Computed values

According to DFT (r2SCAN), Nb2S5 (space group Pmmn) (remark: doubtful: it includes the strain energy of another functional's geometry) has a formation energy per atom of -0.78 eV atom⁻¹.
At the DFT (PBEsol) level, Bi₂O₂Se (space group I4/mmm) shows a formation energy per atom of -1.05 eV atom⁻¹. In the lab, it shows a formation enthalpy of -438 kJ/mol (give or take 0.035, at 298 K, from decomposition pressures).